With PET-OMat-S (machine-learned potential), we obtain for W5TaN6 [Cm] an atomic volume of 10.5 A^3/atom.

Calculations on CuO [P42/mmc] (+1.5% biaxial strain in the (100) plane) with SevenNet-0 (machine-learned potential) yield an atomic volume of 11.2 A^3/atom. In the lab, unstrained CuO (C2/c) shows a volume of 10.13 Å³/atom (diffraction).

Calculations on ZnMgO2 [P3m1] (at 15 GPa) with PBE (remark: without LO-TO splitting) yield a highest Γ-point phonon frequency of 612 cm⁻¹.

With revPBE, we obtain for Mo2WO9 [P-3m1] (remark: doubtful: the gap is so narrow that the bands may be crossed or inverted) a theoretical electronic band gap of 0.06 eV.

Calculations on Ga7P6As [R3m] with GFN1-xTB (tight binding) yield an atomic volume of 22.7 A^3/atom.

Calculations on Al3Cu3Ir2 [P-6m2] (at 6 GPa) with PBEsol yield an atomic volume of 13.9 A^3/atom.

With PET-OMat-S (machine-learned potential), we obtain for A7 Sb (-1.2% biaxial strain in the (0001) plane) (remark: without LO-TO splitting) a highest Γ-point phonon frequency of 151 cm⁻¹. Experiment gives unstrained Sb (R-3m) a highest zone-centre phonon of 155.8 cm⁻¹ (single crystal, 7 K, femtosecond pump-probe reflectivity).

With MACE-MPA-0 (machine-learned potential), we obtain for Ti2PbBaO6 [Pmm2] (-3% biaxial strain in the (100) plane) an atomic volume of 13.5 A^3/atom.